DFT results

crystal, space group, system, theory, result, experiment
AgIn, Pm, "+1.6% biaxial strain in the (001) plane, other dimensions held", SevenNet-l3i5 (machine-learned potential), strain energy 3.764 meV per atom; mean in-plane stress (negative in compression) 1.651 GPa, -
Nb, Im-3m, -, PBEsol, density of electronic states g(E) within roughly 0.2 eV on either side of the Fermi level 1.478 states/eV per atom; ⟨vF⟩ 5.738 10⁵ m/s, -
LaLuO3, P21/m, -, MACE-MPA-0 (machine-learned potential), lowest zone-center optical phonon frequency (negative if imaginary) 72.76 cm⁻¹, -
TaReS2Se2, P3m1, -, rev-vdW-DF2, density of electronic states g(E) within roughly 0.2 eV on either side of the Fermi level 0.762 states/eV per atom, -
CsPbBr2I, P4/mmm, +1.6% uniaxial strain along [110], PBEsol, V/N 43.6 Å^3/atom, -
HfTi7Si8, Pm, -0.5% uniaxial strain along [010], MACE-MPA-0 (machine-learned potential), V/N 15.0 Å^3/atom, -
CsCl-type LuAg, -, -, PBE+D3(BJ), V/N 21.7 Å^3/atom, -
HfZrNbN3, P3m1, -, PET-OMat-S (machine-learned potential), V/N 11.6 Å^3/atom, -
Sb2PI, P3m1, at 3 GPa, r²SCAN+D3(BJ), density of electronic states g(E) within roughly 0.4 eV on either side of the Fermi level 0.381 states/eV per atom, -
L10 NiPt, -, -, PBE, density of electronic states g(E) within roughly 0.2 eV on either side of the Fermi level 1.473 states/eV per atom; ⟨vF⟩ 3.271 10⁵ m/s; spin polarisation in the vicinity of the Fermi level -52.83 %; maximum local spin moment 0.711 μ_B, "Ni0.5Pt0.5 (alloy, Fm-3m): ordered moment = 0.28 μB (for Ni, magnetic diffuse neutron scattering)"
InGa2N3, P3m1, -, PET-OMat-S+D3(BJ) (machine-learned potential), enthalpy of formation -0.36 eV per atom, -
Pb2SnTiO6, P4mm, -, PBEsol, lowest zone-center optical phonon frequency (negative if imaginary) -90.92 cm⁻¹; mean electronic dielectric constant ε∞ 6.767; orientationally averaged refractive index in the long-wavelength limit 2.601; birefringence (ne − no) -0.074, -